Benchmark for LiMn3(HSeO3)6(SeO3)2 (R-3)

Volume
- calculated, r2SCAN+U: 12.75 Å³/atom
- experiment: 12.62 Å³/atom (293 K, diffraction)